ScMnCo (Amm2), +2% biaxial strain in the (100) plane by PBE (remark: doubtful) => net spin moment 0.53 μB per atom
Bh-ordered CoPt by WC => net spin moment 1.10 μB per atom; vs experiment: CoPt (P4/mmm): saturation moment per atom 1.2 μB (magnetization)
Sr₂IrPdO₆ (#87), at the lattice parameters of Sr₂IrNiO₆ by optB88-vdW => net spin moment 0.17 μB per atom
V2Sn2S7Se (P3m1) by PBE+D3(BJ) => net spin moment 0.17 μB per atom
nickel (#225) by LDA => net spin moment 0.62 μB per atom; vs experiment: saturation moment per atom 0.6 μB (fcc)
TiVO₄ (#119), relaxed from the Imm2 structure by HSE06 => net spin moment 0.17 μB per atom
VRuNiSi (#119), 16 GPa by PBE => net spin moment 0.29 μB per atom
CeZn5 (P6/mmm) by LDA => net spin moment 0.10 μB per atom
MgCoF₄ (#65) by PBE => net spin moment 0.50 μB per atom
La₂Co₃ (#64), +3% uniaxial deformation along [100] by PBE => net spin moment 0.37 μB per atom
Fe₃Pt₄Ni₅ (#38), +4.5% biaxial strain parallel to (010), zero out-of-plane strain by PBEsol => net spin moment 1.20 μB per atom
Ca₂FeMoBi₄ (#115) by PBE => net spin moment 0.32 μB per atom
FeCoNi (#156), +1.5% biaxial strain parallel to (0001), zero out-of-plane strain by PBE => net spin moment 1.62 μB per atom; vs experiment: unstrained Fe0.3333Co0.3333Ni0.3333 (alloy, Fm-3m): saturation moment per atom 1.7 μB (5 K, SQUID magnetometry)
Eu2NiGa12 (P4/nbm) by PBE+U => net spin moment 0.94 μB per atom
Pr₂CN₂O₂ (#164), +1.5% uniaxial deformation along [112̄0] by r2SCAN => net spin moment 0.57 μB per atom
MnNbO₄ (#65) by SCAN (remark: not the ground state) => net spin moment 0.67 μB per atom